Relaxed structures from a DFT study of C on Ga's site in GaSb (F-43m)

They can include metastable forms and reference structures, such as a clean host or a free molecule. Learned potentials proposed many of the starting structures, and made any amorphous part.

A periodic cell (CGa26Sb27, charge -2, net moment 3 μB), relaxed in r2SCAN+rVV10 with forces of up to 0.35 eV/Å left:
54
Lattice="9.157 0 -9.157 0 9.157 -9.157 9.157 9.157 0" pbc="T T T"
Ga 12.142 12.158 -18.277
Sb 10.396 10.498 -17.081
Sb 16.918 16.876 -16.942
Sb 13.715 13.751 -16.801
Ga 12.113 9.284 -15.365
Ga 9.147 6.145 -15.289
Ga 9.192 12.16 -15.335
Ga 15.318 18.278 -15.323
Ga 15.248 12.247 -15.244
Ga 12.235 15.286 -15.233
Sb 10.686 7.686 -13.77
Sb 7.621 10.718 -13.759
Sb 10.67 13.747 -13.753
Sb 13.741 10.69 -13.729
Sb 16.805 13.752 -13.72
Sb 13.735 16.874 -13.734
Ga 12.194 6.17 -12.203
Ga 9.143 9.179 -12.223
Ga 12.231 12.249 -12.218
Ga 15.239 15.286 -12.235
Ga 12.146 18.278 -12.15
Ga 15.364 9.273 -12.1
Ga 18.288 12.157 -12.142
Sb 10.694 4.599 -10.693
Sb 7.622 7.647 -10.688
Sb 13.756 7.676 -10.687
Sb 4.558 10.719 -10.697
Sb 10.686 10.711 -10.695
Sb 7.613 13.756 -10.703
Sb 13.751 13.76 -10.664
Sb 10.528 16.877 -10.548
Sb 17.067 10.507 -10.393
Ga 3.022 6.146 -9.165
Ga 9.158 6.107 -9.157
Ga 6.09 9.184 -9.169
Ga 9.153 12.232 -9.161
Ga 15.319 12.161 -9.184
C 9.116 17.862 -9.195
Ga 15.279 6.132 -9.147
Ga 12.217 9.181 -9.148
Sb 7.618 4.602 -7.623
Sb 10.688 7.646 -7.626
Sb 4.55 7.682 -7.629
Sb 7.621 10.711 -7.625
Sb 13.747 10.715 -7.621
Sb 10.688 13.758 -7.622
Ga 3.065 3.071 -6.092
Ga 6.11 6.167 -6.115
Ga 9.166 9.179 -6.092
Sb 4.571 4.645 -4.582
Sb 7.622 7.678 -4.553
Sb 10.691 10.717 -4.566
Ga 6.085 3.07 -3.073
Ga 9.166 6.133 -3.037
